Calculated properties

Within PBE+D3(BJ), the zincblende zinc monosulfide(110) surface (film 5.7 angstroms in thickness) is found to have an EA of 3.51 eV. In experiments on it, the electron affinity is 3.8 eV ((110) face, photoemission ionisation energy minus band gap).

The (110) surface of zinc-blende GaN [F-43m] (11.3 Å film) was studied in HSE06@PBE, where its EA equals 3.85 eV. Experimentally, GaN (P63mc) has an electron affinity of 4.1 eV (n-type).

A 2D sheet of 2H-WSSe [P6₃mc] (1 layer thick) was studied in hybrid DFT (HSE06) (remark: doubtful), where its EA equals 3.08 eV.

A 2D sheet of boron nitride (BN) was studied in PBE0@PBE, where its EA equals 0.68 eV.

Within DFT-LDA, a 2D sheet of triclinic Cd₃Br₄Cl₂ [P1̄] (1 layer thick) is found to have an EA of 4.10 eV.

Within DFT (PBE), the tetragonal Al₂PAs(100) surface [P4̄m2] (film 6.0 angstroms in thickness) is found to have an EA of 5.10 eV.

Within TPSS, a 2D sheet of Al₂SeS is found to have an EA of 3.99 eV.

A 2D sheet of monoclinic Mo₃SSe₅ [Cm] (1 layer thick) was studied in HSE06@PBE (remark: doubtful), where its EA equals 3.25 eV.

Within DFT (PBEsol), the wurtzite gallium monophosphide(101̄0) surface [P6₃mc] (film 10.0 angstroms in thickness) is found to have an EA of 3.89 eV. Measurements on GaP (F-43m) find an electron affinity of 4 eV (300 K).

Within hybrid DFT (HSE06), the v_Mo⁰ defect (next to 3 S and 3 Te) in a sheet of Mo₃S₄Te₂ (27-atom supercell) (remark: doubtful) is found to have an EA of 4.24 eV.

Within hybrid DFT (HSE06), a 2D sheet of trigonal Pt₃SSe₅ [P31m] (3 monolayers) (remark: doubtful) is found to have an EA of 4.90 eV.

Within DFT (r2SCAN), the (100) surface of Li3PS4 [I-42m] (8.3 Å film) is found to have an EA of 3.60 eV.

A 2D sheet of tetragonal germanium disulphide (GeS₂) [P4₂/nmc] (2 monolayers) was studied in r2SCAN+D3(BJ), where its EA equals 4.21 eV.

Within hybrid DFT (HSE06), the wurtzite boron monophosphide(101̄0) surface (film 5.5 angstroms in thickness) is found to have an EA of 4.24 eV.

A (110)-oriented slab of aluminium nitride (AlN) (about 11 Å thick, with gallium in place of the outermost aluminum) was studied in HSE06@PBE, where its EA equals 3.14 eV.

Within HSE06@PBE, the rhombohedral Cd₂SeTe(112̄0) surface [R3m] (film 4.5 angstroms in thickness) is found to have an EA of 3.48 eV.